First-principles data

Ru2Rh3Al5 [P4/mmm] was studied in WC, where its DOS within ~0.2 eV of E_F equals 0.328 states/eV per atom. CSi7 [R3, rhombohedral] was studied in GFN1-xTB (tight binding) (remark: doubtful: the cells may differ in a second way, such as a distortion that only some of them made, so their differences needn't come from the stated change), where its DOS within ~0.2 eV of E_F equals 0.243 states/eV per atom. BaRu2Sn2 [I4/mmm, tetragonal] was studied in GGA-PBEsol, where its DOS within ~0.2 eV of E_F equals 0.447 states/eV per atom, its Hill-averaged shear modulus G_H equals 35.24 GPa, its aggregate Young's modulus Y (VRH) equals 91.49 GPa, its elastic constant C11 equals 140.9 GPa, its elastic constant C12 equals 53.83 GPa and its elastic constant C13 equals 52.74 GPa. Ti4Si3Ge [C2/m] was studied in GGA-PBEsol, where its DOS within ~0.2 eV of E_F equals 0.572 states/eV per atom. Within vdW-DF-cx, MgNb2B6 [P6/mmm, hexagonal] is found to have a DOS within ~0.2 eV of E_F of 0.164 states/eV per atom. CrC [Fm-3m, cubic] (biaxially strained by -0.8% in the (110) plane) was studied in revTPSS, where its DOS within ~0.2 eV of E_F equals 0.816 states/eV per atom, its Fermi velocity averaged over the Fermi surface equals 2.489 10⁵ m/s, its spin polarization near the Fermi level equals 60.15 % and its largest atomic spin magnetic moment equals 1.781 Bohr magnetons. Within r²SCAN, ScNb4Cu [P4/mmm, tetragonal] is found to have a DOS within ~0.2 eV of E_F of 0.979 states/eV per atom, an isotropically averaged Drude plasma energy of 5.100 eV, an in-plane Drude plasma frequency of 5.830 eV, a c-axis Drude plasma frequency of 3.171 eV, a (ρλ)_avg over directions of 9.173 10⁻¹⁶ Ω m² and a resistivity–mean free path product in the basal plane of 7.134 10⁻¹⁶ Ω m². Within HISS, Y2ZnFe3 [R-3m] is found to have a DOS within ~0.2 eV of E_F of 0.485 states/eV per atom, a spin polarization near the Fermi level of 7.63 % and a largest atomic spin magnetic moment of 3.153 Bohr magnetons. TiHfTaGe6 [P2, monoclinic] (under 4.5 GPa) was studied in HSE, where its DOS within ~0.2 eV of E_F equals 0.231 states/eV per atom. Within r²SCAN, Bi2O2Te [I4/mmm] (-1.6% biaxial strain in the (001) plane) is found to have a DOS within ~0.2 eV of E_F of 0.046 states/eV per atom, a strain energy per atom of 6.135 meV atom⁻¹ and a half-trace of the in-plane stress tensor (compression negative) of -3.050 GPa. Heusler NbCo2Al (shear strain of +3% between the [001] and [110] directions) was studied in DFT-LDA, where its DOS within ~0.2 eV of E_F equals 0.748 states/eV per atom, its Fermi velocity averaged over the Fermi surface equals 2.225 10⁵ m/s, its spin polarization near the Fermi level equals 2.04 % and its largest atomic spin magnetic moment equals 0.841 Bohr magnetons. Experiment gives unstrained NbCo2Al (Fm-3m) an ordered moment of 0.67 μB (for Co). Within HSE, LaPt2Ag3 [P6/mmm, hexagonal] is found to have a DOS within ~0.2 eV of E_F of 0.275 states/eV per atom.